crystal, space group, system, functional, result, observed
CaRbH2F, P4/mmm, +0.8% uniaxial strain along [100], HSE06 hybrid DFT, "computed direct gap E_g,dir 4.247 eV", -
AlSbO4, P2/c, -, DD-RSH-CAM+SOC, "computed direct gap E_g,dir 5.915 eV", -
SrSbBiO6, P312, -, OFR2, "computed direct gap E_g,dir 1.989 eV", -
OsTaLiGe, F-43m, on the lattice of LiTaOsSi, HSE06 hybrid DFT, "computed direct gap E_g,dir 2.324 eV", -
CaFr2Cl4, I4/mmm, -, HSE06 hybrid DFT, "computed direct gap E_g,dir 6.168 eV", -
C54 Al2Ru, -, -0.75% uniaxial strain along [010], evGW0@r2SCAN, "computed direct gap E_g,dir 1.578 eV", -
KHCl2, R-3m, -, mBJ, "computed direct gap E_g,dir 8.157 eV", -
CuMg2N2, C2/m, -, optB88-vdW, "computed direct gap E_g,dir 0.522 eV", -
HfSn2O4, P42/mbc, on the lattice of Sn2TiO4, HSE06 hybrid DFT, "computed direct gap E_g,dir 2.153 eV", -
Al2MgSe4, R-3m, -, HSE06+D3, "computed direct gap E_g,dir 2.155 eV", -
Ga3In3Y2N8, P3m1, on the lattice of Sc2In3Ga3N8, BLYP, "computed direct gap E_g,dir 0.880 eV", -
PbSr3Se4, P4/mmm, +1% biaxial strain in the (001) plane, TASK, "computed direct gap E_g,dir 2.328 eV", -
Au2SrO4, I41/a, on the lattice of BaAu2O4, HSE06 hybrid DFT, "computed direct gap E_g,dir 3.069 eV", -
Cu2SrSe2, P-3m1, -, HISS+SOC, "computed direct gap E_g,dir 2.093 eV; hole eff. mass (directional harmonic avg.) 0.333 m_0", -
Ca2LaTaO6, C2/m, -, MGGAC, "computed direct gap E_g,dir 4.318 eV", -
Pt4HfS10, C2/m, -, rMS-RPBEl, "computed direct gap E_g,dir 1.252 eV", -
ZnMgO2, P4/nmm, -1% biaxial strain in the (001) plane, TASK, "computed direct gap E_g,dir 4.829 eV", "ZnMgO2 (alloy, P63mc): band gap = 4.5 eV (film)"
MgS, Pmmn, on the lattice of MgSe, M08-HX, "computed direct gap E_g,dir 5.523 eV", -
H, Pa-3, -, SCAN+rVV10, "computed direct gap E_g,dir 10.41 eV", H2 (P63/mmc): band gap = 14.5 eV (vacuum-ultraviolet absorption)
Au2ZnGeS4, I-42m, -, r2SCANh, "computed direct gap E_g,dir 0.670 eV", -
ZnO, F-43m, +2.25% shear strain between [001] and [110], HSE12, "computed direct gap E_g,dir 2.851 eV", "unstrained ZnO (zinc blende, F-43m): band gap = 3.27 eV"
Zn5MgO6, P31m, -, DD-RSH-CAM, "computed direct gap E_g,dir 4.592 eV", -
PbSr3S4, P4/mmm, -, DD-r2SCANH, "computed direct gap E_g,dir 2.429 eV", -
Al5C3N, P63mc, -, evGW0@r2SCAN, "computed direct gap E_g,dir 2.564 eV", -